Simulation summary

Crystal  Symmetry  experimental value  Method  r2SCAN Reuss-averaged bulk modulus at 300 K [GPa]
In2Y  I4_1/amd  -  r2SCAN, Reuss's bound at 300 K  55.9
CaB2C14  Cmm2  -  r2SCAN, Reuss's bound at 300 K  14.1
Ni2MnGe3  Pnma  -  r2SCAN, Reuss's bound at 300 K  107.3
InRaO3  Pm-3m  -  r2SCAN, Reuss's bound at 300 K  106.0
anatase HfO2  I41/amd  HfO2 (PbCl2 type, Pnma): bulk modulus 340 GPa  r2SCAN, Reuss's bound at 300 K  189.9
CoNb  Pm-3m  -  r2SCAN, Reuss's bound at 300 K  191.9
V2Ca3O8  C2/c  V2Ca3O8 (trigonal whitlockite-related, R3c): bulk modulus 69 GPa (296 K, high-pressure synchrotron powder XRD)  r2SCAN, Reuss's bound at 300 K  91.7
Mg6ZnBe5Si6O24  P1  -  r2SCAN, Reuss's bound at 300 K  139.2
HfY2O5  Cmcm  -  r2SCAN, Reuss's bound at 300 K  149.5
tetragonal WSi2  I4/mmm  bulk modulus 222 GPa  r2SCAN, Reuss's bound at 300 K  225.9
NbYN2  P6_3/mmc  -  r2SCAN, Reuss's bound at 300 K  238.1
RhBO3  R-3c  -  r2SCAN, Reuss's bound at 300 K  211.4
YGeAsO6  P312  -  r2SCAN, Reuss's bound at 300 K  172.0
WY2N4  Pnma  -  r2SCAN, Reuss's bound at 300 K  128.3
Be2SiO4  Pmn2_1  Be2SiO4 (phenakite, R-3): bulk modulus 201 GPa (high-pressure diffraction)  r2SCAN, Reuss's bound at 300 K  132.2
CoYC  Pmmm  -  r2SCAN, Reuss's bound at 300 K  128.2
Cu3Mg  P6_3/mmc  -  r2SCAN, Reuss's bound at 300 K  98.5
Mg2SiO4  Fd-3m  bulk modulus 184 GPa (γ (spinel))  r2SCAN, Reuss's bound at 300 K  183.2
beta-FeB  -  bulk modulus 248 GPa (powder, X-ray diffraction in a diamond anvil cell to 24 GPa)  r2SCAN, Reuss's bound at 300 K  225.3
Ti3B4N  R-3m  -  r2SCAN, Reuss's bound at 300 K  253.8
TaLaO4  P2/c  -  r2SCAN, Reuss's bound at 300 K  135.5